First-principles data

3C-SiC [F-43m, #216] | DFT-PBE | relative energy E_rel (reference: R3m structure) 0.43 meV/atom
CuPt-ordered Ga2AsSb, under biaxial strain of -2.25% in the (0001) plane | DFT-r2SCAN | atomic volume 24.9 A^3/atom
Ge7Si [P3m1, #156] | GFN1-xTB (tight binding) (remark: without LO-TO splitting) | highest optical phonon frequency at Γ 316 cm^-1
B3 MgTe | r2SCAN+D4 | bulk modulus 39 GPa
HfTi3N4 [C2/m, #12] | DFT-PBEsol | DOS within ~0.2 eV of EF 0.416 states/eV per atom
TaNb5As3P3 [Cm, #8], +3.6% [010]/[001] shear strain | DFT-PBEsol | DOS within ~0.4 eV of EF 0.269 states/eV per atom | strain-induced change in total energy 12.70 meV/atom | tangential stress 6.917 GPa
LuNbO4 [P-4m2, #115] | DFT-PBEsol | theoretical density 8.327 g/cm³ | average nearest-neighbor distance 2.060 Å | cell parameter a 3.530 Å | unit-cell edge length c 5.310 Å | Lu-site bond length averaged over the 4 nearest neighbours 2.127 Å
MgBi2 [P6/mmm, #191] | SevenNet-l3i5 (machine-learned potential) | lowest zone-center optical phonon frequency (negative if imaginary) -77.75 cm^-1
elpasolite Cs2LiYCl6 [Fm-3m] | PET-OMAD-S+D3(BJ) (machine-learned potential) | lowest zone-center optical phonon frequency (negative if imaginary) 46.86 cm^-1
β′-AgZn [Pm-3m, #221], ε_[110] = +0.75%, uniaxial | DFT-PBE | DOS within ~0.2 eV of EF 0.253 states/eV per atom | mean magnitude of the group velocity on the Fermi surface 14.00 10⁵ m/s
HfZrS3Se [P3m1, #156], under biaxial strain of +2.4% in the (0001) plane | GW (G₀W₀@PBE) | calculated VBM–CBM gap 1.40 eV
AgAsSe2 [R-3m, #166] | r2SCAN+rVV10 | atomic volume 21.1 A^3/atom [measured: volume = 22.54 Å³/atom (diffraction)]
Sr2BiNbO6 [Pmm2, #25] | MACE-MPA-0 (machine-learned potential) | atomic volume 17.5 A^3/atom
RuCo2Ag [P3m1, #156] | DFT (LDA) | net magnetic moment μ 0.72 μB/atom
SnGeO4 [Pnc2, #30], under biaxial strain of +3% in the (001) plane | rev-vdW-DF2 | hole conductivity effective mass (directional harmonic mean) 1.784 m₀
CoNiCu2 [P3m1], -2% biaxial strain in the (0001) plane | PET-OMat-S (machine-learned potential) | atomic volume 11.0 A^3/atom